Simulation summary

Crystal	Symmetry	System	Functional	Remark	Result	measured
ordered CoGe0.5Si0.5	P21	(001) slab, 9.1 Å thick layer	GGA-PBE	-	surface energy 1.8 J/m^2	-
Nb4WCN4	P3m1	P atom occupying a C lattice site (P_C), substitution level 1/4	GGA-PBEsol	-	energy of substitution 0.7 eV	-
Cu4Zn	I4/m	(110) slab, 12.3 Å thick layer	GGA-PBE	-	DOS within ~0.2 eV of EF 0.316 states/eV per atom	-
InSbTeSe2	-	2D form	r²SCAN	doubtful	CBM depth below vacuum 5.0 eV	-
BiInSb2Te6	Cm	sheet, 1 layer	PBE+D3(BJ)	-	⟨dNN⟩ 2.991 Å; thickness excluding van der Waals radii 7.437 Å; unit cell dimension a 4.278 Å; b 7.341 Å	-
ThRh2	P63/mmc	(10-10) surface, 16.2 Å film	r²SCAN	-	DOS within ~0.2 eV of EF 0.545 states/eV per atom	-
PtAu3	C2/m	(010) surface, 8.5 Å film	GGA-PBE	-	DOS within ~0.2 eV of EF 0.467 states/eV per atom	-
NbVO5	Cm	(010) slab, 7.4 Å thick layer	r²SCAN	-	surface energy 0.5 J/m^2	-
diamond (carbon)	-	-	PW91	-	volume 6 Å3/atom	volume 5.67 Å³/atom (323 K, diffraction)
beta-Ge3N4	P63/m	(0001) surface, 4.6 Å film	HSE	-	CBM depth below vacuum 5.4 eV	-
alpha-cristobalite germanium oxide	P41212	(001) slab, 7.3 Å thick layer	PW91	-	ionization potential 8.1 eV	-
PtS (platinum monosulfide)	P42/mmc	(101) slab, 15.3 Å thick layer	RPBE	doubtful: it includes the strain energy of another functional's geometry	surface energy 0.6 J/m^2	-
wurtzite ZnSe	P63mc	(11-20) surface, 8.1 Å film	HSE06+D3(BJ)	-	calculated direct gap Eg,dir 3.229 eV	bulk ZnSe (wurtzite, P63mc): band gap 2.8 eV (300 K, direct)
Ga3P2As	Cm	(010) slab, 5.8 Å thick layer	DFT-LDA	doubtful: it includes the strain energy of another functional's geometry	surface energy 0.9 J/m^2	-
PdNiGeSi	Pm	-	revPBE	-	DOS within ~0.4 eV of EF 0.290 states/eV per atom	-
TiSnTaS6	P3m1	-	SCAN	-	DOS within ~0.4 eV of EF 0.239 states/eV per atom	-
PtSSe	P-3m1	Bi atom occupying a Pt lattice site (Bi_Pt), substitution level 1/8	DFT-LDA	-	DOS within ~0.4 eV of EF 0.276 states/eV per atom	-
Pb3S2Se	I4/mmm	-	GGA-PBE	-	unit cell dimension a 4.302 Å; unit-cell edge length c 18.23 Å; density ρ 7.528 g/cm3; ⟨dNN⟩ 2.995 Å; shortest interatomic distance 2.972 Å	-
HfZrS4	I-4m2	(100) surface, 5.1 Å film	r²SCAN	-	ionization potential 6.5 eV	-
MgSn2O3	P21/m	(010) slab, 8.0 Å thick layer	GGA-PBE	-	ionization potential 4.3 eV	-
CsInI2	P-3m1	-	PET-OMAD-S (machine-learned potential)	-	lowest zone-centre optic mode frequency (negative when imaginary) 35.98 cm-1	-
WMoO6	Amm2	-	vdW-DF2	doubtful: it includes the strain energy of another functional's geometry	E_f -2.3 eV/atom	-
Li2TaSbO6	R-3	(11-20) slab, 5.2 Å thick layer	HSE06@PBE	-	CBM depth below vacuum 3.7 eV	-
BaSeS3	P21/m	(001) surface, 20.4 Å film	PBE0@PBE	-	ionization potential 5.9 eV	-